DFT results

Crystal; Symmetry; Case; measured; Functional; Remark; Result
K2AgAuSe2; C2/m; -; -; r2SCAN+D3(BJ); -; harmonic average of the effective mass of holes over crystal directions 0.799 m₀
CoRhH6; R-3; -; -; r2SCAN; -; harmonic average of the effective mass of holes over crystal directions 0.585 m₀
RbK2Cu3P2; R-3m; -; -; HSE06; -; calculated band gap E_g 2.1 eV
Ag2ZnSiSSe3; Cm; -; -; MACE-MPA-0 (machine-learned potential); -; lowest zone-center optical phonon frequency (negative if imaginary) 40.74 cm-1
NdSe3; Cmcm; at the lattice parameters of NdTe3; -; BEEF-vdW; -; "near-Fermi-level density of states (DOS, window half-width ≈ 0.2 eV) 0.562 states/eV per atom; spin polarisation near the Fermi level 10.16 %; max. atomic spin moment m_s 3.025 Bohr magnetons"
RuCo3Al4; P4/mmm; -; -; r2SCAN; -; incompressibility 202 GPa
C3Si; Imm2; -; -; OFR2; -; near-Fermi-level density of states (DOS, window half-width ≈ 0.2 eV) 0.163 states/eV per atom
PtBi; P63/mmc; at the lattice parameters of PtSb; unstrained PtBi (P63/mmc): Debye temperature = 157.6 K (single crystal, calorimetric, T^3 term of the low-temperature heat capacity in 0.1 T); PBEsol; -; "elastic stiffness c33 287.1 GPa; elastic stiffness c44 58.58 GPa; ν_H 0.411; isotropic aggregate V_P 3.827 km s⁻¹; v_t (polycrystal) 1.486 km s⁻¹; Θ_D (elastic) 183.0 K"
TiNb3CN3; P3m1; -0.8% biaxial strain in the (0001) plane; -; r2SCAN; -; cell volume per atom 11 A^3/atom
Ta3NbFe4Co4Ga4; P-43m; -; -; MVS; -; magnetic moment per atom 0.4 μB/atom
MnCu4S5; I-4; -; -; optB86b-vdW; -; "near-Fermi-level density of states (DOS, window half-width ≈ 0.2 eV) 0.789 states/eV per atom; spin polarisation near the Fermi level 7.71 %; max. atomic spin moment m_s 2.942 Bohr magnetons"
RbMnS2; I-4m2; -; -; PET-OMat-S (machine-learned potential); not the ground state; "elastic stiffness c44 16.64 GPa; ν_H 0.285; isotropic aggregate V_P 3.831 km s⁻¹; v_t (polycrystal) 2.100 km s⁻¹; Θ_D (elastic) 238.0 K"